Crystal; Symmetry; Case; Functional; Remark; Result; experiment
Mg3Fe3As4; P-43m; -; DFT-PBE; not the ground state; "electron spin polarization in an energy window around EF -44.69 %; highest spin magnetic moment among all atomic sites 1.603 μB"; -
In4Al2P3Sb3; Cm; -; DFT-PBEsol; -; "VRH shear modulus G 27.52 GPa; Hill Young's modulus EH 71.04 GPa"; -
AlB5Sb6; Amm2; -; r2SCAN+D3(BJ); doubtful: it includes the strain energy of another functional's geometry; formation energy 0.85 eV per atom; -
Zn3In2S6; P3m1; (0001) in-plane biaxial strain of +1.2%; r2SCAN+D4; -; computed Eg 0.43 eV; Zn3In2S6 (P3m1): optical gap 2.74 eV (extrapolated as for an indirect gap, at room temperature, by diffuse reflectance, on a powder)
Ti5SiN8; I-4; +2% uniaxial strain along [100]; GLLB-SC; -; CBM effective mass 1.28 mₑ; -
Ta3SnS6; P63/mcm; -; DFT-PBE; -; formation energy -1.04 eV per atom; -
Al3GaSb4; P-43m; -; PET-OMAD-S (machine-learned potential); -; cell volume per atom 29.0 Å³/atom; -
CuCNO; R3m; -; MACE-MPA-0 (machine-learned potential); without LO-TO splitting; maximum zone-center phonon frequency (no LO-TO splitting) 2317 cm⁻¹; -